NiAlF$_6$ (space group C2/m), fixed PtAlF$_6$ cell by HSE06 => theoretical bandgap 2.89 eV
ordered Mg$_{0.25}$Zn$_{0.75}$O (space group P3m1), [0001] axis strained uniaxially by +0.75% by PBEsol => theoretical bandgap 1.13 eV [measured: Mg0.25Zn0.75O (alloy, wurtzite, P63mc): band gap 3.8 eV (film, 300 K, optical absorption)]
ErPdBi (space group F-43m) by HSE06 => theoretical bandgap 0.00 eV
Ag$_2$CdGeS$_2$Se$_2$ (space group Fmm2), fixed Ag$_2$CdSiS$_2$Se$_2$ cell by r2SCANh => theoretical bandgap 1.16 eV
Y$_4$N$_2$Br$_3$Cl$_3$ (space group Cm) by PBEsol => theoretical bandgap 1.88 eV
Sn4Ge3Si3 (space group Imm2) by r²SCAN => theoretical bandgap 0.00 eV
Fe7Pd (space group R-3m) by SCAN+rVV10 => theoretical bandgap 0.00 eV
Mn$_4$ZnSSeTe$_3$ (space group Cm) by HSE06 (remark: not the ground state) => theoretical bandgap 1.33 eV